When InGaY2N4 (space group P-42m, #111) ((100) biaxial strain, ε = +1.5%) is calculated with SevenNet-0+D3(BJ) (machine-learned potential), the mean atomic volume is 16.1 Å³/atom.

We ran DFT (PBEsol) on NaLiNb2O6 (space group R3, #146) (at 8 GPa) and found that its mean atomic volume is 10.7 Å³/atom.

When Ge5Si3 (space group P3m1) (+1.5% biaxial strain in the (0001) plane) is calculated with DFT (PBE), the mean atomic volume is 22.9 Å³/atom.

When RuPt (space group P-6m2) (+1.5% biaxial strain in the (11-20) plane) is calculated with optB88-vdW, the mean atomic volume is 15.1 Å³/atom.

We ran DFT (r2SCAN) on Pb2MgSe2Te (space group Immm, #71) and found that its mean atomic volume is 28.2 Å³/atom.

We ran MACE-MPA-0 (machine-learned potential) on NdAuAl (space group P63/mmc, #194) and found that its mean atomic volume is 22.7 Å³/atom.

When tetragonal SrC2 (space group I4/mmm) (+1.5% uniaxial strain along [110]) is calculated with PET-OMAD-S (machine-learned potential), the mean atomic volume is 18.6 Å³/atom. Experiment gives unstrained SrC2 (I4/mmm) a volume of 19.09 Å³/atom (diffraction).

We ran PBE+D3(BJ) on Sr4BiSb (space group Fmm2, #42) and found that its mean atomic volume is 37.5 Å³/atom.

When TaNbN2 (space group P3m1) (at 10 GPa) is calculated with PET-OMat-S (machine-learned potential), the mean atomic volume is 12.8 Å³/atom.

When FeOsBi2I2 (space group P2/m, #10) ((100) biaxial strain, ε = -1.5%) is calculated with DFT (PBEsol), the mean atomic volume is 23.4 Å³/atom.

When IrNiSi2 (space group Pmn21, #31) ((001) biaxial strain, ε = -1.5%) is calculated with DFT (PBEsol), the mean atomic volume is 12.9 Å³/atom.

When nickeline (NiAs) ((10-10) biaxial strain, ε = +2%) is calculated with DFT (r2SCAN), the mean atomic volume is 14.3 Å³/atom. Experiment gives unstrained NiAs (P63/mmc) a volume of 14.07 Å³/atom (diffraction).

We ran DFT (PBEsol) on ordered In0.5Al0.5P (space group P-4m2, #115) and found that its mean atomic volume is 22.8 Å³/atom.

When NbP (space group I41md) (-1.5% biaxial strain in the (110) plane) is calculated with DFT (PBE), the mean atomic volume is 15.6 Å³/atom.

We ran DFT (PBE) on AgAs2 (space group Pnnm, #58) and found that its mean atomic volume is 23.1 Å³/atom.

When AlCu (space group P4/mmm) (+0.75% biaxial strain in the (001) plane) is calculated with MACE-MPA-0 (machine-learned potential), the mean atomic volume is 13.4 Å³/atom. In the lab, unstrained AlCu (C2/m) shows a volume of 14.03 Å³/atom (diffraction).

We ran r2SCAN+rVV10 on NaLi2Sc3N3Cl3 (space group Cm) (-1.2% biaxial strain in the (010) plane) and found that its mean atomic volume is 14.5 Å³/atom.

When Ga2AlAs3 (space group P3m1) is calculated with PBE+D3, the mean atomic volume is 23.4 Å³/atom.

When ScNbZr2F6 (space group Amm2, #38) is calculated with rVV10 (remark: doubtful: the cell's symmetry or starting geometry may have kept it from a lower structure), the mean atomic volume is 15.8 Å³/atom.

When Rb4Fe3ZnF12 (space group R-3m, #166) is calculated with PBE+U, the mean atomic volume is 16.1 Å³/atom.

When LiF (space group Fm-3m, #225) (at 2.5 GPa) is calculated with DFT (PBE), the mean atomic volume is 8.3 Å³/atom. Measurements on LiF (Fm-3m) at ambient pressure find a volume of 8.17 Å³/atom (diffraction).

We ran DFT-LDA on ScIrSb (space group P-62m, #189) and found that its mean atomic volume is 18.3 Å³/atom.

When V2O5 (space group I4/mmm, #139) is calculated with WC, the mean atomic volume is 15.3 Å³/atom. In experiments on V2O5 (Pmmn), the volume is 12.65 Å³/atom (diffraction).

We ran MACE-MPA-0 (machine-learned potential) on MnCo (space group P-6m2, #187) and found that its mean atomic volume is 10.5 Å³/atom.

We ran PET-OMat-S+D3(BJ) (machine-learned potential) on Ga3InAs3Sb (space group Cm) and found that its mean atomic volume is 25.7 Å³/atom.

We ran vdW-DF-C09 on ZrN (space group P63/mmc, #194) and found that its mean atomic volume is 11.9 Å³/atom. In experiments on ZrN (Fm-3m), the volume is 11.99 Å³/atom (diffraction).

We ran DFT (PBEsol) on LiH2N (space group I-4, #82) (at 2 GPa) and found that its mean atomic volume is 7.2 Å³/atom. When LiH2N (I-4) at ambient pressure is measured, the volume is 8.13 Å³/atom (diffraction).

We ran PET-MAD-S 1.6+D3(BJ) (machine-learned potential) on Mg3Zn5O8 (space group Cm) (-2.25% biaxial strain in the (100) plane) and found that its mean atomic volume is 11.4 Å³/atom.

When TiGeSi (space group F222) (-1.5% uniaxial strain along [100]) is calculated with DFT (PBEsol), the mean atomic volume is 14.5 Å³/atom.

When Zn3InScO6 (space group R3m, #160) is calculated with MACE-MPA-0 (machine-learned potential), the mean atomic volume is 12.9 Å³/atom.

We ran PET-MAD-S 1.6 (machine-learned potential) on PbSnTe2 (space group Pmm2, #25) and found that its mean atomic volume is 34.1 Å³/atom.

When ordered PdSn0.5Si0.5 (space group Pmn21, #31) is calculated with PET-MAD-S 1.6 (machine-learned potential), the mean atomic volume is 17.1 Å³/atom.